Calculated properties

We ran DFT (LDA) on C10H4N2S2 [No. 2] (P = 2 GPa) and found that its volume is 10.2 Å³/atom. Experiment gives C10H4N2S2 (P-1) at ambient pressure a volume of 12.78 Å³/atom (173 K, diffraction).